First-principles data

We ran WC on Mg2CdZnO4 (R3m) (at 1.5 GPa) and found that its volume is 10.3 Å³/atom. We ran r2SCAN on ordered Mg$_{0.4}$Zn$_{0.6}$O (R3m, no. 160) and found that its mean electron effective mass is 0.27 m_e. When Li$_3$Fe$_2$Si$_2$O$_8$ (Pc, no. 7) is calculated with r2SCAN, the largest spin moment on one atom is 3.990 μB. When cubic perovskite rubidium lead iodide is calculated with PBEsol, the volume is 48.4 Å³/atom. When Pb2ZrSnO6 (Cm) is calculated with LDA (remark: doubtful: it includes the strain energy of another functional's geometry), the energy relative to the P4mm structure is -9.11 meV/atom. We ran MACE-MPA-0 (machine-learned potential) on AlB2-type vanadium diboride (P6/mmm, no. 191) (-2% biaxial strain in the (0001) plane) and found that its energy relative to the unstrained cell is 14.56 meV/atom and its mean in-plane stress, positive in tension is -15.37 GPa. We ran rev-vdW-DF2 on germanium telluride (GeTe) (P6$_3$/mmc, no. 194) and found that its density of states at the Fermi level is 0.117 states/eV per atom and its energy relative to the rocksalt structure is 53.21 meV/atom. When platinum disulfide (PtS$_2$) (Fd$\bar{3}$m, no. 227) is calculated with HSE06@PBE, the calculated band gap is 2.05 eV. When PtS2 (P-3m1) is measured, the band gap is 0.7 eV (powder, quoted from Hulliger). We ran PBE+D3(BJ) on ordered GaTe$_{0.5}$Se$_{0.5}$ (P$\bar{6}$m2, no. 187) (-2.4% uniaxial strain along [11-20], other dimensions held) and found that its hole mass (harmonic mean over directions) is 0.132 m_e, its energy relative to the unstrained cell is 4.558 meV/atom and its uniaxial stress, positive in tension is -2.121 GPa. When a 2D sheet of boron nitride (BN) (+2% biaxial strain in its plane) is calculated with HSE06@PBE, the calculated smallest direct gap is 5.976 eV. We ran WC on GaAlO3 (Cm) and found that its mean electron effective mass is 0.31 m_e. We ran PBEsol on intermetallic VW (Cmmm, no. 65) (+2% biaxial strain in the (001) plane, other dimensions held) and found that its density of states at the Fermi level is 0.942 states/eV per atom, its mean Fermi velocity is 4.791 10⁵ m/s, its energy relative to the unstrained cell is 20.19 meV/atom and its mean in-plane stress, positive in tension is 10.74 GPa. When Al2Te3 (R3) is calculated with LDA, the hole mass (harmonic mean over directions) is 0.424 m_e. We ran PBE0 on sodium nitrite (NaNO$_2$) (Imm2, no. 44) and found that its calculated band gap is 5.14 eV. Experiment gives it an optical gap of 3.22 eV (77 K, optical absorption onset). We ran PBE on a 2D sheet of ordered W$_{0.5}$Mo$_{0.5}$Se$_2$ (+2% biaxial strain in its plane) and found that its electron affinity is 4.04 eV. When WGeSi (I4mm, no. 107) (-3.6% uniaxial strain along [110]) is calculated with PBE, the volume is 14.2 Å³/atom. We ran PET-OMAD-S (machine-learned potential) on W$_3$ZrGeSi$_7$ (I4mm, no. 107) and found that its elastic constant C44 is 149.9 GPa. We ran PBEsol on α-magnesium hydride (remark: doubtful) and found that its hole mass (harmonic mean over directions) is 0.936 m_e. When intermetallic IrCu$_2$Al (P4/mmm, no. 123) is calculated with SCAN, the density of states within about 0.2 eV of the Fermi level is 0.504 states/eV per atom and the mean Fermi velocity is 4.544 10⁵ m/s. When Ga8N5P3 (P3m1) (-1.5% biaxial strain in the (0001) plane) is calculated with PBE, the lattice constant a is 3.413 Å, the lattice constant c is 23.05 Å, the density is 5.146 g/cm³, the mean distance to the nearest neighbour is 2.064 Å, the shortest distance from P to its first shell of neighbours is 2.240 Å and the longest distance from P to its first shell of neighbours is 2.400 Å. We ran MS2 on Hf$_2$NTe (Pmm2, no. 25) and found that its volume is 17.3 Å³/atom. When W3MoSe4Te3S (Pm) is calculated with PET-MAD-S 1.6+D3(BJ) (machine-learned potential), the volume is 22.1 Å³/atom. We ran PBEsol on open-framework Si (Si24) (Cmcm) (-3.6% uniaxial strain along [010]) and found that its calculated band gap is 0.22 eV. Measurements on unstrained Si (Cmcm) find a band gap of 1.29 eV (powder, optical absorption edge). When the lead manganese selenide PbMnSe$_2$ (I4$_1$/amd, no. 141) is calculated with HSE06, the calculated band gap is 1.05 eV.